We ran SOGGA on the (110) surface of Ti3Cu (P4/mmm) (4.0 Å film) and found that its density of states within about 0.2 eV of the Fermi energy is 1.441 states/eV per atom. We ran SG4 on Ti4Au4Al3In (Imm2) and found that its formation energy from the elements is -0.47 eV/atom. When CdGaAsS (#160) is calculated with PBEsol, the minimum optical phonon frequency ω_min at the Γ point (imaginary modes negative) is 49.72 cm^-1. When VPt₁₂Au₃ (#123) is calculated with vdW-DF3-opt1, the density of states within about 0.4 eV of the Fermi energy is 1.104 states/eV per atom. We ran r2SCAN on neutral S on the W site (SW) (6-fold site) in a sheet of WSTe (36-atom cell) and found that its electron affinity χ is 4.27 eV. We ran BEEF-vdW on a (0001)-oriented film of RuIr₂Co₂ (about 10 Å thick (on the ordered crystal's own axes)) and found that its net magnetization is 0.74 μB/atom. We ran HSE06 on the (110) surface of Hf3ZrC4 (P4/mmm) (9.2 Å film) (remark: doubtful: it includes the strain energy of another functional's geometry) and found that its surface energy γ is 1.85 J/m². When ZrSnO4 (C2/c) is calculated with r2SCAN+rVV10, the mean atomic volume is 11.4 Å³ per atom. We ran MACE-MPA-0+D3(BJ) (machine-learned potential) on a neutral Al vacancy (VAl) (site 3 of 3) in GaAl₅PAs₅ (#146) (24-atom cell, from the pure elements) and found that its energy of formation is 3.81 eV. We ran GW (G0W0@HSE06) on P substituting for S in KN2O2SF5 (P21/m) (1 in 4) (remark: doubtful) and found that its calculated largest spacing between adjacent energy levels near the Fermi level is 4.547 eV. When a neutral C interstitial in CaAuAl4Ge2 (R-3m) (32-atom cell, from the pure elements) is calculated with HSE06 (remark: doubtful: it includes the strain energy of another functional's geometry), the energy of formation is 3.35 eV. We ran PBEsol on Li₃LaAg₂Au₂ (#12) and found that its a is 7.718 angstrom, its unit-cell parameter b is 4.462 angstrom, its lattice parameter c is 8.970 angstrom, its mass density is 8.630 g/cm³, its mean NN distance is 2.695 angstrom and its average distance between Ag and its 10 nearest neighbours is 2.829 angstrom. We ran PET-MAD-S 1.6 (machine-learned potential) on a (100)-oriented surface of Al₆AsSb₅ (#5) (19.3 Å film) and found that its surface energy γ is 0.65 J/m². When RaPtBr₂Cl₄ (#5) is calculated with PET-MAD-S 1.6 (machine-learned potential), the formation energy from the elements is -1.45 eV/atom. We ran r2SCAN on a (110)-oriented surface of TaVRuAl (#216) (6.6 Å film) and found that its WF is 4.60 eV. When triiron tetraselenide (#148) is calculated with HSE06, the largest local spin magnetic moment μ_spin is 2.796 μB. As measured, Fe3Se4 (monoclinic Cr3S4 type, C2/m) has an ordered moment of 2.89 μB (powder, for Fe, 4.2 K, neutron diffraction).